DFT results

crystal  symmetry  system  observed  functional  remark  result
gold indium antimonide Au₄In₇Sb  Amm2  uniaxially strained by -1.5% along [010]  -  vdW-DF2  doubtful  density of states within about 0.4 eV of the Fermi level 0.318 states/eV per atom
AlAsBiIn  R3m  -  -  PBEsol  -  theoretical band gap 0.00 eV
iron phosphate (FePO₄)  Cmcm  FM  FePO4 (phase not stated): formation enthalpy -2.165 eV/atom (298 K)  r2SCAN  -  energy of formation -2.13 eV/atom
ordered Ba₀.₅Sr₀.₅TiO₃  P4/mmm  +3% strain along the [001] axis, no transverse cell relaxation  -  PBEsol  -  energy relative to the unstrained cell 9.719 meV/atom; uniaxial stress, positive in tension 8.416 GPa
ordered PbS₀.₅Te₀.₅  C2/m  -  -  PBE  -  energy of formation -0.38 eV/atom
gallium aluminum antimonide Ga₂AlSb₃  Imm2  uniaxially strained by -2% along [100]  -  PET-OMat-S (machine-learned potential)  -  volume 29.8 Å³/atom
BC2N  P2221  -2.4% biaxial strain in the (010) plane  -  PBE  -  energy relative to the unstrained cell 21.31 meV/atom; mean in-plane stress, positive in tension -25.05 GPa
HfGeSi  C2/c  -  -  PBEsol  -  mean distance from the Hf site to its 10 nearest neighbours 2.826 Å
ordered CdTe₀.₇₅Se₀.₂₅  -  2D sheet  -  LDA  -  work function 5.04 eV
gamma-O₈P₂Zn₃  -  uniaxially strained by -1% along [010]  unstrained O8P2Zn3 (C2/c): volume 12.80 Å³/atom (diffraction)  PET-OMAD-S (machine-learned potential)  -  volume 12.3 Å³/atom
KLiMnF4  P63  -  -  r2SCAN  -  largest spin moment on one atom 4.540 μB
AgCuAl intermetallic  R3m  -  -  PBE  -  density 7.221 g/cm³; mean distance to the nearest neighbour 2.624 Å; lattice constant a 2.866 Å; lattice constant c 19.24 Å; mean distance from the Al site to its 12 nearest neighbours 2.769 Å
hafnium vanadium oxide HfVO₄  Pc  +2% equibiaxial strain in (001), other strain components zero  -  PBEsol  -  mean distance to the nearest neighbour 1.919 Å; shortest distance from V to its first shell of neighbours 1.834 Å; longest distance from V to its first shell of neighbours 2.303 Å
dhcp palladium  -  under biaxial strain of +2% in the (0001) plane  -  PET-OMat-S (machine-learned potential)  without LO-TO splitting  top optical phonon 209 cm-1
Fe₂CoPd intermetallic  P4/mmm  under biaxial strain of -3% in the (001) plane  -  EAM (force field)  without LO-TO splitting  top optical phonon 291 cm-1
ordered Ge₂.₅Si₀.₅N₄  I-4  -  -  HSE06@PBE  -  theoretical smallest direct gap 3.464 eV
AlBNSb  P-6m2  -  -  PET-MAD-S 1.6+D3(BJ) (machine-learned potential)  -  lowest optical phonon at the zone centre (negative if imaginary) -143.1 cm⁻¹
ordered Sc₀.₂₅Al₀.₇₅N  Pm-3m  uniaxially strained by +3% along [110]  -  GLLB-SC  -  theoretical smallest direct gap 3.908 eV
AlAs₂Ga₂Sb  Cm  uniaxially strained by -2.25% along [001]  -  GW (G0W0@PBE)  -  theoretical smallest direct gap 1.136 eV
In₂SSe₂  P3m1  -  -  PBE+D4  -  volume 24.7 Å³/atom
ordered CuIn₀.₅Ga₀.₅O₂  P-6m2  uniaxially strained by -0.75% along [0001]  -  PBE0  -  theoretical smallest direct gap 3.468 eV
theta-alumina  C2/m  under biaxial strain of -1% in the (001) plane  -  PBE  -  hole mass (harmonic mean over directions) 4.481 m_e; energy relative to the unstrained cell 2.534 meV/atom; mean in-plane stress, positive in tension -3.898 GPa
greenockite (cadmium sulfide)  -  under biaxial strain of -0.75% in the (0001) plane  -  PBE  -  strain normal to the (0001) plane 0.654 %
Al₂NP  P3m1  under biaxial strain of +2% in the (0001) plane  -  PBEsol  without LO-TO splitting  top optical phonon 642 cm-1
HfGeO4  Cmmm  -  -  PBE  without LO-TO splitting  top optical phonon 774 cm-1
ordered ZnGe₀.₅Si₀.₅N₂  Pc  under biaxial strain of -3% in the (010) plane  -  PBEsol  -  hole mass (harmonic mean over directions) 1.070 m_e; mean in-plane stress, positive in tension -12.75 GPa
Be₉V₆Mn₆Cu₈ intermetallic  Fm-3m  -  -  PBE  -  lattice constant a 11.01 Å
ordered Sb₂Se₁.₅Te₁.₅  -  2D sheet  -  PBE  -  ionization energy 5.18 eV
In4TeSSe2  -  sheet  -  PBEsol  -  theoretical smallest direct gap 1.290 eV
GeN₄Si₂  P2₁/m  uniaxially strained by +2% along [010]  -  HSE06@PBE  -  theoretical band gap 4.98 eV
ordered Ba₀.₅Ca₀.₅TiO₃  P4/mmm  uniaxially strained by +1% along [110]  -  PBEsol  doubtful  hole mass (harmonic mean over directions) 1.171 m_e
AlB₇N₈  Cm  -  -  r2SCAN+D3(BJ)  -  energy of formation -1.26 eV/atom